DFT results

| compound | space group | system | method | result | expt. |
|---|---|---|---|---|---|
| Al2SnSe | I-42d | +3% biaxial strain in the (110) plane, other dimensions held | PBEsol | strain energy Es 17.01 meV/atom; average in-plane stress (tensile positive) 3.189 GPa | - |
| AgCNS | Pnnm | -1.5% biaxial strain in the (001) plane | HSE06 | theoretical VBM–CBM gap 3.46 eV | AgCNS (C2/c): band gap = 3.4 eV (powder, nanostructure, diffuse reflectance) |